Calculated properties

[vdW-DF2] CuLaSi in I-4m2, #119: atomic volume = 23 Å³/atom [lab value: CuLaSi (P63/mmc): volume 21.41 Å³/atom (diffraction)]
[rVV10] AlTe in Fm-3m, #225: atomic volume = 26 Å³/atom
[DFT-PBEsol] Ga4SiO8 in C2/m, #12, +1.5% isotropic strain within the (001) plane: atomic volume = 11 Å³/atom
[MS-PBEl] CdZn2MgTe4 in Pm, #6: atomic volume = 32 Å³/atom
[PET-OMat-S (machine-learned potential)] ZnHg2Cd2Se5 in R3m, #160: atomic volume = 29 Å³/atom
[Stillinger-Weber (force field)] Cd3HgSe2STe in Cm: atomic volume = 28 Å³/atom
[DFT-HSE06] ordered ScAl0.25Ga0.75 in Cm, #8, pressurized to 5 GPa: atomic volume = 19 Å³/atom
[HISS] InNi2Ti2Sb in I-42d, #122: atomic volume = 17 Å³/atom